Calculated properties

La2ZrO5 (space group Pnma, #62) by Boltzmann equation in r²SCAN => share of the lattice thermal conductivity that is tunnelling between modes at 300 K by the Boltzmann equation in r2SCAN 27.56 %, mean width of the phonons, as a share of their frequency, at 300 K by the Boltzmann equation in r2SCAN 6.85 %, mean lattice thermal conductivity in r2SCAN at 300 K 1.94 W/(m K)
Rh2O3(II)-type Al2O3 by Boltzmann equation in r²SCAN => share of the lattice thermal conductivity that is tunnelling between modes at 300 K by the Boltzmann equation in r2SCAN 4.00 %, ratio of the best direction's lattice thermal conductivity to the worst's at 300 K by the Boltzmann equation in r2SCAN 1.20, lattice thermal conductivity in its worst direction at 300 K by the Boltzmann equation in r2SCAN 19.54 W/(m K), mean width of the phonons, as a share of their frequency, at 300 K by the Boltzmann equation in r2SCAN 0.90 %, mean lattice thermal conductivity at 300 K by the Boltzmann equation in r2SCAN 20.88 W/(m K), mean lattice thermal conductivity in r2SCAN at 300 K in grains of 20 nm 9.05 W/(m K); vs experiment: Al2O3 (R-3c): thermal conductivity = 30 W/(m K) (300 K)